First-principles data

r2SCAN meta-GGA predicts that Ca1 Hf1 Ir1 (P4/nmm, No. 129) has an atomic volume of 24.4 Å³ per atom.
r2SCAN meta-GGA gives Sc6InS3 (P21/m) an atomic volume of 20.7 Å³ per atom.
r2SCAN meta-GGA predicts that Na6 O24 Sc1 Si6 Ta3 (P1, No. 1) has an atomic volume of 12.8 Å³ per atom.
r2SCAN meta-GGA gives Co1 Ga3 Y4 (Pmm2, No. 25) an atomic volume of 23.1 Å³ per atom.
HSE06+D3 predicts that Al1 Si1 Te3 (P$\bar{3}$1m, No. 162) has an atomic volume of 27.0 Å³ per atom.
r2SCAN meta-GGA gives Ga2 Se2 Te1 (Cc, No. 9) an atomic volume of 27.2 Å³ per atom. When Ga2 Se2 Te1 (I41md) is measured, the volume is 28.26 Å³/atom (diffraction).
r2SCAN meta-GGA gives FeCo3Al2 (P-3m1) an atomic volume of 11.3 Å³ per atom.
r2SCAN meta-GGA predicts that Ba3 Lu4 O9 (R32, No. 155) has an atomic volume of 16.2 Å³ per atom. As measured, Ba3 Lu4 O9 (R3) has a volume of 16.24 Å³/atom (diffraction).
r2SCAN meta-GGA gives Ba1 In6 Ir1 (P4/mmm, No. 123) an atomic volume of 26.3 Å³ per atom.
r²SCAN+rVV10 predicts that tin(II) selenide (R3m, No. 160) has an atomic volume of 27.0 Å³ per atom. When SnSe (Fm-3m) is measured, the volume is 27.27 Å³/atom (diffraction).
HSEsol gives tetraindium tritelluride (Pnnm, No. 58) an atomic volume of 31.3 Å³ per atom. Experimentally, it has a volume of 31.62 Å³/atom (diffraction).
r2SCAN meta-GGA gives Al1 Ho2 Ni2 (Immm, No. 71) an atomic volume of 18.2 Å³ per atom.
r2SCAN meta-GGA gives As1 Ge5 La8 (I$\bar{4}$, No. 82) an atomic volume of 29.3 Å³ per atom.
r2SCAN meta-GGA gives Ge2 In1 Mg2 (P4/mbm, No. 127) an atomic volume of 20.9 Å³ per atom.
r2SCAN meta-GGA gives Sc2MgO (P63/mmc) an atomic volume of 17.4 Å³ per atom.
r²SCAN+rVV10 gives niter (nitrate of potash) an atomic volume of 14.9 Å³ per atom. Measurements on it find a volume of 15.96 Å³/atom (298 K, diffraction).
r2SCAN meta-GGA predicts that Ca3Al (P63/m) has an atomic volume of 33.5 Å³ per atom.
r2SCAN meta-GGA gives Co1 Mn2 (I4/mmm, No. 139) an atomic volume of 12.6 Å³ per atom.
r²SCAN+rVV10 predicts that BaBi2O6 (P-31m) has an atomic volume of 17.2 Å³ per atom.
r²SCAN+rVV10 gives LiCu2O2 (Pnma) an atomic volume of 9.9 Å³ per atom.
r²SCAN+rVV10 gives Ca1 Pt2 Y3 (Pmc2$_{1}$, No. 26) an atomic volume of 25.1 Å³ per atom.
r2SCAN meta-GGA predicts that purple plague (gold dialuminide) (Fm$\bar{3}$m, No. 225) has an atomic volume of 18.1 Å³ per atom. Experimentally, it has a volume of 18.00 Å³/atom (diffraction).
r²SCAN+rVV10 gives Cd1 Ga1 Sb1 Te1 (R3m, No. 160) an atomic volume of 31.3 Å³ per atom.
r²SCAN+rVV10 gives Br3 In1 Sn1 (R3c, No. 161) an atomic volume of 33.8 Å³ per atom.